First-principles data

trigonal W₂SeTe₃ [P3̄m1, no. 164], point defect Hᵢ⁰, supercell of 48 atoms by DFT (LDA) -> theoretical gap between filled and empty levels 0.000 eV
tetragonal Ru₆CoAg intermetallic [P4/mmm, no. 123], point defect Pd_Co, on 1 of 4 sublattice sites by DFT-HSE06 -> density of states within about 0.4 eV of the Fermi level 0.859 states/eV per atom
hexagonal La₂PdSi₃ (lanthanum palladium silicide) [P6/mmm, no. 191] by DFT-r2SCAN -> density of states within about 0.4 eV of the Fermi level 0.400 states/eV per atom
CaY2Zn2 [P4/mbm], (100) surface, 12.3 Å film by DFT-HSE06 -> density of states within about 0.2 eV of the Fermi level 0.827 states/eV per atom
monoclinic Hg₅S₃Se₂ [C2, no. 5], (100) surface plane, thickness t = 18.9 Å by DFT-PBEsol -> electron affinity 5.33 eV
hexagonal Sc₂S (scandium sulfide) [P6₃mc, no. 186], point defect Va_Sc⁰ (site 1 of 2), supercell size: 24 atoms, chemical potential limit: Sc-rich by SevenNet-l3i5 (machine-learned potential) -> defect formation energy 2.07 eV
trigonal Rb₃K₃Cd₆As₅P [P31m, no. 157] by PET-OMat-S (machine-learned potential) -> energy of formation -0.39 eV/atom
tetragonal CaNi₄Sb₂ (calcium nickel antimonide) [I4/mcm, no. 140], (101) surface plane, thickness t = 13.5 Å by DFT-r2SCAN -> density of states within about 0.2 eV of the Fermi level 0.702 states/eV per atom
PbS₂ (lead sulfide), (010)-cut slab, approximately 10 Å thick, with Mn on the outermost Pb sites by DFT-r2SCAN -> electron affinity 4.61 eV
orthorhombic Pd₂PtSn₂ intermetallic [Cmc2₁, no. 36], (100) surface plane, thickness t = 8.6 Å by DFT-HSE06 -> work function 4.60 eV
rhombohedral Ta₂V₃W intermetallic [R3̄m, no. 166] by DFT-HSE06 (remark: doubtful: the average over energy may be far from the value at the Fermi level itself, and can even change the other way) -> density of states within about 0.4 eV of the Fermi level 0.477 states/eV per atom
Ga3AlN2As2 [Cm] by DFT-r2SCAN -> energy of formation -0.31 eV/atom
orthorhombic CdSnGe₂O₇ [Imma, no. 74], point defect Sn_Cd⁰, 44-atom simulation cell, with respect to the elemental phases by MS0 (remark: doubtful: it includes the strain energy of another functional's geometry) -> defect formation energy 1.18 eV
monoclinic Bi₂Se₃O₁₀ [C2/c, no. 15], point defect Te_Se (4-fold site), on 1 of 6 sublattice sites by mBEEF (remark: doubtful: it includes the strain energy of another functional's geometry) -> substitution energy -0.22 eV
Hf2GeSiO8 [Cmmm] by LC-ωPBE -> theoretical widest gap near the Fermi level 8.944 eV, theoretical gap between filled and empty levels 8.944 eV
rhombohedral MnC₂O₆ [R3̄, no. 148], two-dimensional structure, 4-layer slab by DFT-r2SCAN (remark: doubtful) -> hole mass (harmonic mean over directions) 1.342 m_e
SrHf3N4 [P63/mmc], As substituting for N (6-fold site), 1 in 24 by DFT-r2SCAN (remark: doubtful: two programs disagree under PBEsol) -> substitution energy 4.19 eV
MnCo5 [P4/mmm], (101) surface, 4.7 Å film by DFT-r2SCAN (remark: doubtful: it includes the strain energy of another functional's geometry) -> surface energy 2.05 J/m2
cubic Cs₂InCrI₆ (cesium indium chromium iodide) [Fm3̄m, no. 225], (110) surface plane, thickness t = 12.5 Å by DFT-HSE06 (remark: not the ground state) -> surface energy 0.11 J/m2
monoclinic Y₃Sc₂InN₆ (yttrium scandium indium nitride) [C2/m, no. 12], (100) surface plane, thickness t = 10.0 Å by DFT-PBEsol -> ionization energy 3.21 eV
tetragonal GeSe₂ [I4̄2d, no. 122] by DFT-r2SCAN -> lattice constant a 5.959 Å, lattice constant c 9.530 Å; vs lab value: a = 5.731, c = 9.691 Å (powder X-ray diffraction)
orthorhombic InGaAsSb [Pmm2, no. 25], point defect Asᵢ⁰, 24-atom simulation cell, with respect to the elemental phases by vdW-DF3-opt2 (remark: doubtful: it includes the strain energy of another functional's geometry) -> defect formation energy 2.27 eV
monoclinic LiLaAu₂Zn₂ intermetallic [C2/m, no. 12] by DFT-PBEsol -> elastic Debye temperature 184.8 K
rhombohedral NiAgCu₂ intermetallic [R3m, no. 160], (112̄0) surface plane, thickness t = 7.9 Å by r2SCAN+rVV10 -> density of states within about 0.2 eV of the Fermi level 0.489 states/eV per atom, spin polarisation near the Fermi level -26.39 %, largest spin moment on one atom 0.760 μB
monoclinic Zr₄Ti₄Cu₃Ag intermetallic [Cm, no. 8] by vdW-DF-C09 (remark: doubtful: it includes the strain energy of another functional's geometry) -> energy of formation -0.09 eV/atom
NiBi2 [Pa-3] by MACE-MPA-0 (machine-learned potential) -> longitudinal speed of sound in a polycrystal 2.857 km/s, transverse speed of sound in a polycrystal 1.397 km/s, elastic Debye temperature 162.3 K
monoclinic Hf₃Ni₂Si₄ (hafnium nickel silicide) [C2/m, no. 12] by PET-OMat-S (machine-learned potential) -> volume 15.1 Å³/atom
rhombohedral perovskite LaAlO₃ by PBE0 -> theoretical widest gap near the Fermi level 6.065 eV, theoretical gap between filled and empty levels 6.065 eV; vs lab value: band gap 5.6 eV (perovskite)
tetragonal Ca₂BiF (calcium bismuth fluoride) [P4/nmm, no. 129], (100) surface plane, thickness t = 11.6 Å by DFT-r2SCAN -> ionization energy 3.11 eV
KH8N3 [C2221], neutral H vacancy (site 1 of 4), 48-atom cell by DFT-HSE06 -> theoretical widest gap near the Fermi level 2.728 eV, theoretical gap between filled and empty levels 2.728 eV, net spin moment of the cell 1 μB, largest spin moment on one atom 0.293 μB
BaSr3Mg4Ag4 [Amm2] by DFT (LDA) -> density of states within about 0.4 eV of the Fermi level 0.620 states/eV per atom
trigonal Ca₂H₃Br [P3̄m1, no. 164], point defect Caᵢ⁰, 54-atom simulation cell, with respect to the elemental phases by DFT-r2SCAN -> defect formation energy 4.99 eV